Computed values

HSE06 predicts that manganese substituting for cadmium (Mn_Cd) (site 3 of 3) in rhombohedral Mg2Cd3S4Se in R3m (16.7% Mn) has a unit cell dimension a of 4.122 angstrom, a c-axis lattice parameter of 50.46 angstrom, an average distance from the dopant site to its 4 nearest neighbors of 2.478 angstrom and an atomic volume change ΔΩ/Ω0 of -1.122 %.

HSE06 gives the tetragonal Sc4TiN5(110) surface in I4/mmm (6.6 Å film) (remark: doubtful: it includes the strain energy of another functional's geometry) a surface energy γ of 1.30 J/m².

r2SCAN+rVV10 predicts that Li substituting for Ni in CoNi2Ga6 in P-3m1 (1 in 8) has a DOS near EF (about ±0.4 eV) of 0.482 states/eV per atom.

r2SCAN predicts that hafnium substituting for platinum (Hf_Pt) in hexagonal Pt2B in P63/mmc (2.78% Hf) has a DOS near EF (about ±0.4 eV) of 0.432 states/eV per atom.

PET-OMat-S (machine-learned potential) gives rhombohedral SrAg2Zn in R-3m a volume per atom of 24.8 Å^3/atom.

DSH predicts that hexagonal tellurium trioxide (TeO3) in P6322 has a calculated max. energy gap near EF of 2.811 eV and a calculated E_LUMO − E_HOMO of 2.811 eV. In the lab, TeO3 (VF3-type rhombohedral (phase I, beta-TeO3), R-3c) shows a band gap of 3.25 eV (powder).

PET-OMat-S (machine-learned potential) gives triclinic V4O2H7F in P1 a modulus of rigidity (Hill average) of 29.43 GPa, an isotropic Young's modulus in the Voigt–Reuss–Hill (VRH) scheme of 76.18 GPa, a maximum zone-centre vibrational frequency of the computational cell of 1719 cm^-1, a ν (Hill average) of 0.294, an isotropic aggregate VP of 5.870 km s⁻¹ and a shear sound speed (polycrystalline) of 3.169 km s⁻¹.

r2SCAN predicts that monoclinic Mg2SnGeN4 in Pc has a mh* (harmonic average over directions) of 0.563 m0 and an energy relative to the composition-weighted average of MgGeN2 and MgSnN2 in their Pna21 forms of 6.115 meV atom⁻¹.

r2SCAN predicts that a neutral interstitial argon atom (Ar_i) in tetragonal Ca4AuZn in P4/mmm (24-atom cell, from the pure elements) has an E_f of 2.56 eV.

HSE06 predicts that the (001) surface of orthorhombic silver selenide (Ag2Se) in Pnma (13.8 Å film) has a calculated band gap of 0.37 eV. Measurements on bulk Ag2Se (β, orthorhombic, P212121) find a band gap of 0.15 eV (bulk).

PBEsol predicts that Rh substituting for Al in A15 Nb3Al in Pm-3n (1 in 8) has a substitutional energy of -0.70 eV.

PET-MAD-S 1.6 (machine-learned potential) predicts that neutral interstitial phosphorus (P_i) in monoclinic Ga2AlNP2 in Cm (36-atom cell, from the pure elements) has an E_f of -1.88 eV.